Simulation summary

With DFT (r2SCAN), we obtain for orthorhombic Cu₂SiS₃ (Imm2) a volume per atom of 17.5 A^3/atom. With DFT (r2SCAN), we obtain for Sc6AsS5 (C2/m) a volume per atom of 18.1 A^3/atom. With DFT (r2SCAN), we obtain for tetragonal CrNb₂Ti₈Sb₅ (I422) a volume per atom of 18.4 A^3/atom. Calculations on Fe3Pt4Ga (P4/mmm) with DFT (r2SCAN) yield a volume per atom of 14.1 A^3/atom. With HSE06+D3, we obtain for MgHg4Te5 (I-4) a volume per atom of 33.1 A^3/atom. With DFT (r2SCAN), we obtain for orthorhombic B₄PF₉ (Pnma) a volume per atom of 15.0 A^3/atom. Experiment gives it a volume of 15.94 Å³/atom (diffraction). With r2SCAN+rVV10, we obtain for tetragonal AuZrGe₂ (P4/mmm) a volume per atom of 17.7 A^3/atom. With DFT (r2SCAN), we obtain for Tc2Al (I4/mmm) a volume per atom of 13.9 A^3/atom.